First-principles data

formula, symmetry, system, theory, result, measured
CoTiO3, R-3, on the r2SCAN+U structure, r2SCAN+U with independent particles and HSE06's gap, ε_inf 5.18, "electronic permittivity = 4.08 (ilmenite, single crystal, along c, 300 K, far-infrared reflectivity fit)"
rocksalt yttrium monosulphide, "Fm-3m, #225", -, DFT-HSE06, bulk elastic modulus 101 GPa, bulk modulus = 96.95 GPa